Simulation summary

Q: What does HISS give for Tl incorporated on the In sublattice in chalcopyrite AgInS₂ (space group I4̄2d) (1 out of 8)?
A: The computed largest gap near E_F is 1.718 eV and the computed HOMO-LUMO gap is 1.718 eV.
When undoped AgInS2 (chalcopyrite, I-42d) is measured, the band gap is 1.87 eV (300 K).

Task: estimate the hybrid DFT (HSE06) result for Sr₂OPo (space group P4/nmm).
Answer: computed largest gap near E_F 2.638 eV and computed HOMO-LUMO gap 2.638 eV

Task: estimate the DFT (r2SCAN) result for Pb incorporated on the Ta sublattice in Ba₂LaTaO₆ (space group C2/m) (1 out of 4).
Answer: computed largest gap near E_F 3.159 eV and computed HOMO-LUMO gap 0.000 eV

Task: estimate the optB88-vdW result for As incorporated on the P sublattice in Zn₄P₆N₁₂S (space group I4̄3m) (1 out of 12).
Answer: computed largest gap near E_F 4.347 eV and computed HOMO-LUMO gap 4.347 eV

Q: What does DD-r2SCANH give for MgIn₂SnAs₄ (space group I4̄2m)?
A: The computed largest gap near E_F is 0.960 eV and the computed HOMO-LUMO gap is 0.960 eV.

Q: What does DFT (LDA) give for a neutral native O interstitial in YBiO₂F₂ (space group P4̄m2) (supercell size: 24 atoms)?
A: The computed largest gap near E_F is 2.176 eV and the computed HOMO-LUMO gap is 2.176 eV.

Task: estimate the GW (G0W0@r2SCAN) result for a neutral Nb vacancy in NbOBr₃ (space group P4̄2₁m) (supercell size: 40 atoms).
Answer: computed largest gap near E_F 2.486 eV and computed HOMO-LUMO gap 2.486 eV

Q: What does hybrid DFT (HSE06) give for Sb incorporated on the Se sublattice in Th₂N₂Se (space group P3̄m1) (1 out of 6) (remark: doubtful: a hybrid seldom loses a moment, so this one has probably kept a false state from its start)?
A: The computed largest gap near E_F is 1.474 eV, the computed HOMO-LUMO gap is 0.000 eV, the M_tot per cell is 0.000 μ_B and the maximum spin magnetic moment on a single atom is 0.000 μ_B.

Q: What does DFT-PBEsol give for Mn incorporated on the Rh sublattice in KRhSe₂ (space group R3m) (with 14.3% manganese) (remark: doubtful)?
A: The computed largest gap near E_F is 0.391 eV.

Task: estimate the hybrid DFT (HSE06) result for Hg incorporated on the In sublattice in InGaAlN₃ (space group Cc) (1 out of 6).
Answer: computed largest gap near E_F 1.551 eV, M_tot per cell 1 μ_B and maximum spin magnetic moment on a single atom 0.532 μ_B

Q: What does r2SCANh give for Re incorporated on the Se sublattice (site 2 of 2) in gamma-GaSe (space group R3m) (1 out of 14)?
A: The computed largest gap near E_F is 1.255 eV, the computed HOMO-LUMO gap is 1.255 eV and the M_tot per cell is 3 μ_B.
When undoped GaSe (R3m) is measured, the band gap is 2.0 eV.

Task: estimate the hybrid DFT (HSE06) result for Sn incorporated on the P sublattice (site 3 of 5) in In₆Al₂P₅As₃ (space group P1) (1 out of 10).
Answer: computed largest gap near E_F 0.693 eV and computed HOMO-LUMO gap 0.000 eV

Task: estimate the hybrid DFT (HSE06) result for Al incorporated on the Mg sublattice (next to 3 S and 1 Te) in MgZn₃S₂Te₂ (space group P3m1) (1 out of 6) (remark: doubtful).
Answer: computed largest gap near E_F 1.058 eV, M_tot per cell 0.002 μ_B and maximum spin magnetic moment on a single atom 0.002 μ_B

Task: estimate the DFT-PBEsol result for Rb₂CaZn₂S₄ (space group C2/m).
Answer: computed largest gap near E_F 2.359 eV and computed HOMO-LUMO gap 2.359 eV

Task: estimate the DFT-PBEsol result for a neutral native Br interstitial in Li₅NBr₂ (space group Immm) (supercell size: 40 atoms).
Answer: computed largest gap near E_F 2.029 eV and computed HOMO-LUMO gap 0.030 eV

Q: What does B3PW91 give for Cr incorporated on the vanadium sublattice in Rb₂VAs₂ (space group Ibam) (1 out of 6)?
A: The computed largest gap near E_F is 0.797 eV, the computed HOMO-LUMO gap is 0.797 eV, the M_tot per cell is 7 μ_B and the maximum spin magnetic moment on a single atom is 3.055 μ_B.

Q: What does DD-r2SCANH give for Na incorporated on the Cu sublattice in 3R-CuInO₂ (1 out of 13)?
A: The computed largest gap near E_F is 2.357 eV and the computed HOMO-LUMO gap is 2.357 eV.

Q: What does DFT (r2SCAN) give for ordered Cd₀.₂Zn₀.₈O (space group I4̄m2)?
A: The computed largest gap near E_F is 0.722 eV and the computed HOMO-LUMO gap is 0.722 eV.

Task: estimate the MS1 result for a neutral S vacancy (6-fold site) in Ca₃Y₃AgS₈ (space group R3̄m) (supercell size: 30 atoms).
Answer: computed largest gap near E_F 0.674 eV and computed HOMO-LUMO gap 0.674 eV

Q: What does DFT (LDA) give for Bi incorporated on the S sublattice (site 2 of 3) in alpha′-Ga₂S₃ (space group Cc) (1 out of 18) (remark: doubtful)?
A: The computed largest gap near E_F is 0.688 eV.
As measured, undoped Ga2S3 (Cc) has a band gap of 3.4 eV.

Task: estimate the hybrid DFT (HSE06) result for CsIn₅S₈ (space group C2/m).
Answer: computed largest gap near E_F 2.361 eV and computed HOMO-LUMO gap 2.361 eV

Task: estimate the hybrid DFT (HSE06) result for Te incorporated on the Se sublattice (next to 3 Ag, 1 Bi and 2 Sb) in Ag₂BiSbSe₄ (space group Imma) (1 out of 16).
Answer: computed largest gap near E_F 0.623 eV and computed HOMO-LUMO gap 0.623 eV

Task: estimate the r2SCAN+D3(BJ)-ATM result for Te substituting for S in CuCNS (space group P63mc) (1 in 8).
Answer: computed largest gap near E_F 2.015 eV and computed HOMO-LUMO gap 2.015 eV
In experiments on undoped CuCNS (P63mc), the band gap is 3.6 eV.

Q: What does optB86b-vdW give for a 2D sheet of ordered NiSe₀.₅S₁.₅?
A: The computed largest gap near E_F is 0.283 eV and the computed HOMO-LUMO gap is 0.283 eV.